Computed values

C4H12Br2CuN20 [No. 104] / r²SCAN+D3(BJ) / net magnetic moment: 0.03 μB/atom
AlGeTaO6 [No. 102], +3% [001] uniaxial strain / DFT-PBEsol / volume: 10.1 Å³/atom
stannite-type CdCu2SiTe4, -2.4% (110) biaxial strain / DFT-r2SCAN / mean electron effective mass: 0.19 m_e
HfSc2Ca3O9 [No. 164], same cell size and shape as Ba3Sc2HfO9 / DFT-r2SCAN / density of states within about 0.4 eV of the Fermi level: 0.723 states/eV per atom
orthorhombic tridymite (silica) [No. 20], [001]–[100] shear strain: +5.4% / N12 / mean electron effective mass: 0.62 m_e; vs experiment: SiO2 (amorphous): electron mass 0.5 m_e (film, tunnelling effective mass, thermally grown thin oxide, Fowler-Nordheim tunnelling)
Cu4Pd [No. 84] / PET-MAD-S 1.6 (machine-learned potential) / volume: 12.2 Å³/atom; vs experiment: volume 12.44 Å³/atom (diffraction)
Ga2Ag2Y [No. 139] / HSE12s / density of states within about 0.2 eV of the Fermi level: 0.416 states/eV per atom
Pt2Co3Fe3 [No. 25] / DFT-HSE06 / net magnetic moment: 1.99 μB/atom
Cu2InSeS2 [Cc] / mBEEF / density of states within about 0.4 eV of the Fermi level: 0.485 states/eV per atom
SnNi6Cr [No. 123], -1% [001] uniaxial strain / DFT-PBEsol / lattice constant a: 3.603 Å / lattice constant c: 7.083 Å / density: 9.441 g/cm³ / mean distance to the nearest neighbour: 2.468 Å / shortest distance from Ni to its first shell of neighbours: 2.441 Å / longest distance from Ni to its first shell of neighbours: 2.615 Å
Pd5Os4 [No. 139] / DFT-PBEsol / density of states within about 0.2 eV of the Fermi level: 1.085 states/eV per atom / shear modulus (Hill average): 130.2 GPa / Young's modulus (Hill average): 337.7 GPa / elastic constant C11: 427.5 GPa / elastic constant C12: 177.2 GPa / elastic constant C13: 212.6 GPa
C6H8Al2O4 [No. 2], -1% [001] uniaxial strain / r²SCAN+D3(BJ) / calculated band gap: 3.13 eV
AlYO2S [No. 99], -3.6% (001) biaxial strain / TASK / onset of strong absorption (10 per μm): 5.615 eV / reflectance at 589 nm: 11.29 % / refractive index at 589 nm: 2.012 / extinction coefficient at 589 nm: 0.000 / refractive index at 193 nm: 2.598 / extinction coefficient at 193 nm: 0.327
GaSr3 [No. 123] / PET-OMat-S (machine-learned potential) / lowest optical phonon at the zone centre (negative if imaginary): 47.11 cm⁻¹
SrNa4Te2F2 [No. 123], external pressure of 1 GPa / r²SCAN+D3(BJ) / calculated band gap: 0.65 eV
C4F6 [No. 166] / PET-MAD-S 1.6+D3(BJ) (machine-learned potential) / volume: 13.2 Å³/atom